{"compound": "Ni4ZnAs3", "space_group": "P-6m2", "method": "LDA", "remark": "doubtful: it includes the strain energy of another functional's geometry", "formation energy per atom [eV atom⁻¹]": -0.18}
{"compound": "WNbGeSi3", "space_group": "Cm, no. 8", "method": "SOGGA11", "formation energy per atom [eV atom⁻¹]": -0.25}
{"compound": "HfTi2O6", "space_group": "Cm, no. 8", "method": "r²SCAN", "formation energy per atom [eV atom⁻¹]": -3.39}
{"compound": "FeSi", "space_group": "Pm-3m", "system": "at 9 GPa", "method": "PET-OMAD-S (machine-learned potential)", "remark": "without LO-TO splitting", "maximum zone-center phonon frequency (no LO-TO splitting) [cm-1]": 354, "expt.": "FeSi (cubic B20, P213) at ambient pressure: highest zone-centre phonon 454 cm⁻¹ (single crystal, 4 K, far-infrared reflectivity)"}